First-principles data

## LuGa2AlO6 [R3]
GGA-PBEsol results
crystal density: 7.124 g/cm³
mean nearest-neighbor separation: 1.936 Å
unit cell dimension a: 5.097 Å
cell length c: 13.60 Å
avg. NN distance at the Lu site (6 neighbors): 2.229 Å

## molybdenum tungsten oxide (MoWO₅) [I4mm, tetragonal]
DFT-LDA results
crystal density: 4.920 g/cm³
mean nearest-neighbor separation: 1.861 Å
unit cell dimension a: 5.199 Å
cell length c: 8.987 Å
avg. NN distance at the Mo site (5 neighbors): 1.877 Å

## strontium chromium cobalt oxide (Sr₂CrCoO₆) [P4/mmm, tetragonal]
GGA-PBEsol results
crystal density: 5.854 g/cm³
mean nearest-neighbor separation: 2.025 Å
unit cell dimension a: 3.735 Å
cell length c: 7.770 Å
avg. NN distance at the Cr site (6 neighbors): 1.872 Å

## ReSSe [P3̄m1, trigonal]
PBE+D3(BJ) results
crystal density: 9.182 g/cm³
mean nearest-neighbor separation: 2.434 Å
unit cell dimension a: 3.156 Å
cell length c: 12.46 Å
avg. NN distance at the Re site (6 neighbors): 2.471 Å

## Mo-Ag compound MoAg₆ [Fm3̄m, cubic]
GGA-PBEsol results
crystal density: 9.489 g/cm³
mean nearest-neighbor separation: 2.843 Å
unit cell dimension a: 8.043 Å
avg. NN distance at the Ag site (10 neighbors): 2.843 Å

## 1T-TiTe2 [P-3m1]
PBE+D3(BJ) results
crystal density: 6.677 g/cm³
mean nearest-neighbor separation: 2.748 Å
unit cell dimension a: 3.696 Å
cell length c: 6.370 Å
avg. NN distance at the Te site (3 neighbors): 2.748 Å
experimental value: density 6.24 g/cm³, a = 3.77, c = 6.51 Å (CdI2 type (C6))

## Ba₃GeO₅ [I4/mcm, tetragonal]
DFT-LDA results
crystal density: 6.410 g/cm³
mean nearest-neighbor separation: 2.157 Å
cell length c: 11.49 Å
avg. NN distance at the Ge site (4 neighbors): 1.754 Å
experimental value: Ba3GeO5 (tetragonal): density 5.79 g/cm³

## potassium scandium oxide (KScO₂) [I4₁/amd, tetragonal]
GGA-PBEsol results
crystal density: 3.495 g/cm³
mean nearest-neighbor separation: 2.121 Å
unit cell dimension a: 4.782 Å
cell length c: 9.645 Å
avg. NN distance at the K site (4 neighbors): 2.423 Å
experimental value: KScO2 (α-NaFeO2 type, R-3m): density 3.46 g/cm³ (powder)

## Cd₂SSe [R3m, rhombohedral]
r2SCAN meta-GGA results
crystal density: 5.148 g/cm³
mean nearest-neighbor separation: 2.574 Å
unit cell dimension a: 4.247 Å
cell length c: 41.62 Å
avg. NN distance at the Cd site (4 neighbors): 2.602 Å

## PtZrS₂Se₂ [P3m1, trigonal]
r2SCAN+D3(BJ) results
crystal density: 6.407 g/cm³
mean nearest-neighbor separation: 2.521 Å
unit cell dimension a: 3.668 Å
cell length c: 11.30 Å
avg. NN distance at the Zr site (6 neighbors): 2.615 Å

## Ag₃SCl [R3, rhombohedral]
r2SCAN meta-GGA results
crystal density: 6.024 g/cm³
mean nearest-neighbor separation: 2.544 Å
unit cell dimension a: 6.619 Å
cell length c: 8.523 Å
avg. NN distance at the Cl site (6 neighbors): 2.980 Å

## M'-TaLuO₄
r2SCAN meta-GGA results
crystal density: 9.714 g/cm³
mean nearest-neighbor separation: 1.972 Å
unit cell dimension a: 5.067 Å
unit cell dimension b: 5.427 Å
cell length c: 5.250 Å
interaxial angle β in the conventional cell: 96.10 degrees
experimental value: a = 5.237, b = 5.424, c = 5.058 Å (M'-type fergusonite, P2/a, ceramic, P2/a setting, powder XRD, on the paper's own axes); TaLuO4 (phase not stated): density 9.75 g/cm³

## Mn-Rh-Au compound Mn₂Rh₃Au₃ [P4̄m2, tetragonal]
GGA-PBEsol results
crystal density: 14.26 g/cm³
mean nearest-neighbor separation: 2.715 Å
unit cell dimension a: 3.886 Å
cell length c: 7.784 Å
avg. NN distance at the Rh site (12 neighbors): 2.740 Å

## Al2SeS [P-6m2]
PBE+D3(BJ) results
crystal density: 2.993 g/cm³
mean nearest-neighbor separation: 2.382 Å
unit cell dimension a: 3.636 Å
cell length c: 15.99 Å
avg. NN distance at the Al site (4 neighbors): 2.428 Å

## BaMg2Bi2 [P-3m1]
GGA-PBEsol results
crystal density: 6.024 g/cm³
mean nearest-neighbor separation: 3.069 Å
unit cell dimension a: 4.851 Å
cell length c: 8.168 Å
avg. NN distance at the Ba site (6 neighbors): 3.520 Å
experimental value: density 5.95 g/cm³ (Al2CaSi2 type, X-ray density), a = 4.86, c = 8.22 Å (diffraction)

## Ag-In compound AgIn₂ [P3̄m1, trigonal]
GGA-PBEsol results
crystal density: 8.562 g/cm³
mean nearest-neighbor separation: 2.872 Å
unit cell dimension a: 3.359 Å
cell length c: 6.699 Å
avg. NN distance at the Ag site (6 neighbors): 2.872 Å

## GeTaNbO₆ [P4₂nm, tetragonal]
GGA-PBEsol results
crystal density: 6.680 g/cm³
mean nearest-neighbor separation: 2.008 Å
unit cell dimension a: 4.814 Å
cell length c: 9.495 Å
avg. NN distance at the Ge site (6 neighbors): 2.236 Å

## SnGeTe₄ [Cmmm, orthorhombic]
GGA-PBE results
crystal density: 5.695 g/cm³
mean nearest-neighbor separation: 2.872 Å
unit cell dimension a: 9.564 Å
unit cell dimension b: 9.734 Å
cell length c: 4.395 Å
avg. NN distance at the Te site (3 neighbors): 2.912 Å

## 1T-NbTe₂ [P3̄m1, trigonal]
PBE+D3(BJ) results
crystal density: 7.666 g/cm³
mean nearest-neighbor separation: 2.789 Å
unit cell dimension a: 3.636 Å
cell length c: 6.588 Å
avg. NN distance at the Te site (3 neighbors): 2.789 Å
experimental value: NbTe2 (P-3m1): a = 3.66 Å (nanostructure); NbTe2 (hexagonal): density 7.6 g/cm³ (298 K)

## lanthanum bismuth aluminum oxide (LaBiAl₂O₆) [Imm2, orthorhombic]
GGA-PBEsol results
crystal density: 7.601 g/cm³
mean nearest-neighbor separation: 2.000 Å
unit cell dimension a: 5.352 Å
unit cell dimension b: 7.528 Å
cell length c: 5.398 Å
avg. NN distance at the Bi site (5 neighbors): 2.421 Å

## SnGe₃Se₄ [Cm, monoclinic]
rev-vdW-DF2 results
crystal density: 5.526 g/cm³
mean nearest-neighbor separation: 2.612 Å
unit cell dimension a: 8.887 Å
unit cell dimension b: 7.917 Å
cell length c: 11.99 Å
interaxial angle β in the conventional cell: 111.7 degrees

## rock-salt CdTe
GGA-PBEsol results
crystal density: 7.442 g/cm³
unit cell dimension a: 5.984 Å
avg. NN distance at the Cd site (6 neighbors): 2.992 Å
experimental value: CdTe (F-43m): density 5.85 g/cm³ (polycrystal, hot-pressed)

## Ga₂B₂N₃P [Pmm2, orthorhombic]
PBE+D3(BJ) results
crystal density: 4.399 g/cm³
mean nearest-neighbor separation: 1.747 Å
unit cell dimension a: 2.658 Å
unit cell dimension b: 2.881 Å
cell length c: 11.54 Å
avg. NN distance at the P site (2 neighbors): 2.057 Å

## titanium niobium carbide (Ti₃NbC₄) [P4̄3m, cubic], uniaxial [110] strain of -1%
DFT-LDA results
crystal density: 4.631 g/cm³
mean nearest-neighbor separation: 2.020 Å
minimum distance from Ti to its nearest neighbors: 2.017 Å
d_max from Ti to its first coordination shell: 2.021 Å
average lateral strain: 0.366 %